When InErPbCl₆ (space group P3̄1c, No. 163) is calculated with r2SCAN+rVV10, the Bader volume averaged over Pb sites is 24.6 Å^3, the Bader volume averaged over Er sites is 14.3 Å^3, the Bader volume averaged over In sites is 31.6 Å^3 and the Bader volume averaged over Cl sites is 34.7 Å^3. We ran r2SCAN+rVV10 on C₈H₁₀I₂ (space group C2/c, No. 15) and found that its density-of-states mass of conduction electrons is 2.1 m_e, its electron effective density of states (Nc) at 300 K is 7.6e+19 cm^-3, its energy separation between the two lowest conduction bands is 0.19 eV, its mh is 4.0 m_e, its mdh* is 6.3 m_e and its valence-band effective DOS at 300 K is 4e+20 cm^-3. We ran r²SCAN on ReKRbH₉ (space group Pnma, No. 62) and found that its electron effective mass along c is 3.1 m_e, its effective mass of electrons along the crystallographic b axis is 4.7 m_e and its electron effective mass along a is 4.8 m_e. We ran r2SCAN+rVV10 on ZnSrSb₂ (space group P4/nmm, No. 129) and found that its volume-specific absorption cross-section σ_abs/V of a small sphere in H₂O (400–700 nm) is 8.5 μm²/μm³ and its volume-specific absorption cross-section σ_abs/V of a small sphere in H₂O (700–1350 nm) is 11 μm²/μm³. We ran r²SCAN on Cs4GeS4 (space group P42/nmc) and found that its r2SCAN gap without SOC is 2.97 eV. We ran r²SCAN on ZnAg (space group Cmcm, No. 63) and found that its wavelength of the reflectance dip is 490 nm and its R at the reflectance dip is 60 %. We ran r²SCAN on In₅Ag₁₃ (space group Pm, No. 6) and found that its plasma frequency ωp is 5.82 eV, its square root of the mean-square Fermi velocity is 10.3 ×10⁵ m/s, its product of electrical resistivity ρ and carrier mean free path λ is 15.9 ×10⁻¹⁶ Ω m², its min. plasma freq. is 5.57 eV, its highest plasma frequency ωp in any direction is 6.02 eV and its ρ × λ (best axis) is 15.6 ×10⁻¹⁶ Ω m². When AuSrSbTe₃ (space group P2₁/m, No. 11) is calculated with r2SCAN+rVV10 shifted to the HSE06 gap, the long-wavelength limit of the optical refractive index n∞ is 3.81, the high-frequency dielectric constant is 14.6, the index of refraction at 589 nm is 4.85, the static electronic birefringence is 0.208, the birefringence Δn at 589 nm is 0.362 and the lowest photon energy with direct absorption coefficient α_dir ≥ 1 μm⁻¹ is 1.38 eV. When AgPd₁₄Ni (space group Amm2, No. 38) is calculated with r²SCAN, the E_form is 0.02 eV per atom. We ran GW (G₀W₀@r2SCAN) on BiCaO₃ (space group R3, No. 146) and found that its calculated band gap is 3.22 eV. As measured, Fe3Ta7B8 (P6/mmm) has a volume of 10.86 Å³/atom (295 K, diffraction). We ran r²SCAN on Fe₃Ta₇B₈ (space group P6/mmm, No. 191) and found that its atomic volume is 10.9 A^3/atom. When Ca2Y3Pt4 (space group P21/c) is calculated with r²SCAN, the E_form is -1.15 eV per atom. When ZnNi₂Hf₃ (space group P4/mmm, No. 123) is calculated with r²SCAN, the electronic density of states N(EF) with SO coupling is 0.87 per eV per atom and the atomization energy per atom with SOC is 5.10 eV per atom. We ran r2SCAN+rVV10 on C22H26CdN8O6 (space group P-1) and found that its Bader volume averaged over Cd sites is 15.8 Å^3, its Bader volume averaged over C sites is 9.2 Å^3, its Bader volume averaged over O sites is 15.7 Å^3, its Bader volume averaged over N sites is 11.3 Å^3 and its Bader volume averaged over H sites is 5.8 Å^3. When C14H8S2 (space group P21/c) is calculated with r2SCAN+rVV10, the Pugh ratio (K/G) is 2.37, the speed of sound (longitudinal) is 3.53 km/s, the transverse sound velocity is 1.83 km/s, the Debye velocity is 2.05 km/s, the Debye temperature is 277 K and the minimum lattice thermal conductivity is 0.82 W/mK. We ran r²SCAN on RhTi₃Hf₂ (space group R3̄m, No. 166) and found that its electronic density of states N(EF) with SO coupling is 1.26 per eV per atom and its atomization energy per atom with SOC is 5.56 eV per atom. When Rh₆Mg₅Ca (space group Immm, No. 71) is calculated with r²SCAN, the atomic volume is 15.5 A^3/atom. We ran r²SCAN on Sr3Pt5In6 (space group Pmmn) and found that its N(EF) is 0.50 per eV per atom. When Ag3O2(CO3)2 (space group P21/c) is calculated with r²SCAN, the effective mass of electrons along the crystallographic b axis is 2.2 m_e, the effective electron mass at 9° to the a* axis is 14 m_e and the electron effective mass at 9° from the c axis is 30 m_e. When MnAl5 (space group P-62m) is calculated with r²SCAN, the real part ε1 of the complex permittivity for 633 nm light is -17 and the dielectric loss factor ε″ at 633 nm wavelength is 47. When Cu₅Sc₆Ge (space group Immm, No. 71) is calculated with r²SCAN, the Sc 3d PDOS at EF (states/eV/Sc atom) is 0.80, the Cu 3d PDOS at EF (states/eV/Cu atom) is 0.11, the Ge 4s PDOS at EF (states/eV/Ge atom) is 0.017 and the Ge 4p PDOS at EF (states/eV/Ge atom) is 0.26. We ran r²SCAN on Rb₂BiI₅O₁₅ (space group Aem2, No. 39) and found that its hole effective mass along c is 2.3 m_e, its effective mass of holes in the b direction is 2.7 m_e and its mh* along a is 5.3 m_e. When AlLiCs₂P₂ (space group Ibam, No. 72) is calculated with r2SCAN+rVV10, the magnitude of e²qQ/h at the Li site is 0.138 MHz, the frequency of the uppermost Li NQR line is 0.069 MHz, the aluminum electric field gradient (Vzz) is 0.31 ×10²¹ V/m², the (Vxx − Vyy)/Vzz at the Al site is 0.12, the magnitude of e²qQ/h at the Al site is 1.09 MHz and the frequency of the uppermost Al NQR line is 0.326 MHz. We ran r²SCAN on Nb₄Ti₂C₃As₃ (space group C2/c, No. 15) and found that its Ti 3d PDOS at EF (states/eV/Ti atom) is 0.43, its Nb 4d PDOS at EF (states/eV/Nb atom) is 0.39, its C 2p PDOS at EF (states/eV/C atom) is 0.053, its As 4s PDOS at EF (states/eV/As atom) is 0.011 and its As 4p PDOS at EF (states/eV/As atom) is 0.085.